- T′-neodymium copper oxide: B3LYP (remark: 4f moments left out) spin moment of Cu 0.61 μB [experimental value: ordered moment = 0.46 μB (for Cu, at a low temperature, by neutron scattering)]
- Tl-2212 (TBCCO-2212): vdW-DF2 spin moment of Cu 0.00 μB
- CuHg(SeO3)2 (P21/c): PBE+D3 spin moment of Cu 0.60 μB
- CuSO₄ (cupric sulfate) (Pnma, No. 62): MS2 spin moment of Cu 0.73 μB [experimental value: ordered moment = 0.83 μB (for Cu, 4.2 K)]
- BiCu3O2(SeO3)2Cl (Pmmn): r2SCAN0 spin moment of Cu 0.79 μB
- BaTm₂CuO₅ (Pnma, No. 62): HSE06 (remark: 4f moments left out) spin moment of Cu 0.71 μB
- Y-123 (yttrium barium cuprate): rev-vdW-DF2 spin moment of Cu 0.00 μB
- Sr2CuO2Cl2 (I4/mmm): PBE spin moment of Cu 0.00 μB [experimental value: ordered moment = 0.34 μB (for Cu, neutron scattering)]
- CuSiO₃·H₂O (R-3, No. 148): r²SCAN spin moment of Cu 0.70 μB
- paramelaconite (Cu₄O₃): AM05 spin moment of Cu 0.24 μB [experimental value: ordered moment = 0.46 μB (for Cu, on Cu²⁺, the only magnetic site, by neutron diffraction, on a natural single crystal)]
- BaHo₂CuO₅ (Pnma, No. 62): LDA (remark: 4f moments left out) spin moment of Cu 0.51 μB
- YBCO-124 (Ba2YCu4O8): r2SCAN+D3 spin moment of Cu 0.47 μB
- BaNd2CuO5 (P4/mbm): r2SCAN+U (remark: 4f moments left out) spin moment of Cu 0.63 μB
- tolbachite (copper dichloride): optB86b-vdW spin moment of Cu 0.46 μB [experimental value: ordered moment = 0.5 μB (monoclinic layered, for Cu, 2 K, neutron powder diffraction)]
- CuAl₂O₄ (copper(II) aluminate) (Fd-3m, No. 227): PBEsol spin moment of Cu 0.62 μB
- triclinic CuWO4 (P-1): rVV10 spin moment of Cu 0.57 μB [experimental value: ordered moment = 0.67 μB (for Cu)]